Calculated properties

Formula; Space group; System; Method; Result; expt.
Pt2IrAg; C2/m; -; DFT-PBEsol; ΔEf 0.2 eV atom⁻¹; -
Re2S2SeTe; -; sheet; DFT-PBE; DOS within ~0.2 eV of EF 0.247 states/eV per atom; -
D022 VNi3; I4/mmm; at 4 GPa; DFT-PBE; V/N 11 Å³/atom; VNi3 (I4/mmm) at ambient pressure: volume = 11.14 Å³/atom (diffraction)
GeSi2; Cm; under uniaxial strain of -2% in the [100] direction; DFT-PBEsol; V/N 21 Å³/atom; -
titanium dioxide; P42/nmc; under 6 GPa pressure; GFN1-xTB (tight binding); calculated Eg (direct) 2.148 eV; TiO2 (anatase, I41/amd) at ambient pressure: smallest direct gap = 3.5 eV
gold(I) iodide; P42/ncm; -; PBE0; calculated E_gap 2.6 eV; -
Ga2AlP3; P3m1; -; DFT-PBE; V/N 21 Å³/atom; -
KLiSnN2; P-4m2; biaxial ε∥ = +1%, (100) plane; HSE06@PBE; calculated E_gap 1.5 eV; -